We ran GGA-PBEsol on Sb3GaS4Te2 (Cm, no. 8) and found that its DOS within ~0.2 eV of E_F is 0.249 states/eV per atom. When Pt2Co5Ni3 (P3m1) is calculated with r²SCAN, the formation energy is 0.02 eV/atom. When simple cubic elemental silicon (initial space group R-3m) is calculated with r²SCAN+rVV10, the volume per atom is 16.0 Å³/atom. Experiment gives Si (Fd-3m) a volume of 20.02 Å³/atom (diffraction). We ran DFT-LDA on ordered RhAl0.625Ga0.375 (P1, no. 1) (P1 chemical order, 50% hetero-pairs) and found that its calculated band gap is 0.00 eV. We ran PET-MAD-S 1.6 (machine-learned potential) on VMo2NbO8 (P2/m, no. 10) (biaxially strained by +1% in the (100) plane, cell otherwise fixed) and found that its strain energy is 3.159 meV/atom and its mean in-plane normal stress in the tension-positive convention is 4.589 GPa. We ran PBEsol+D3 on KSrSb (P6_3/mmc, no. 194) and found that its volume per atom is 33.3 Å³/atom. We ran r²SCAN on HfAgF6 (P4/mmm, no. 123) (P4/mmm chemical order, 67% hetero-pairs) (remark: doubtful: it includes the strain energy of another functional's geometry) and found that its configurational energy (Fm-3m ordering taken as zero) is -33.56 meV/atom. We ran rev-vdW-DF2 on Ti2CSb (P63/mmc) and found that its volume per atom is 14.9 Å³/atom. We ran HSE06+D3 on C10H6Se2 (P-1, no. 2) and found that its calculated minimum vertical band gap is 3.205 eV and its harmonic mean of the directional hole effective masses is 2.447 m_e. When V3WSi2C6 (P3m1, no. 156) (P3m1 chemical order, 8% hetero-pairs) is calculated with MACE-MPA-0 (machine-learned potential), the formation energy is 0.05 eV/atom. When CuInSn (P4mm, no. 99) is calculated with GGA-PBEsol, the DOS within ~0.2 eV of E_F is 0.412 states/eV per atom. When Ta2NbW8 (C2/m, no. 12) is calculated with MACE-MPA-0 (machine-learned potential), the bulk modulus B is 334 GPa.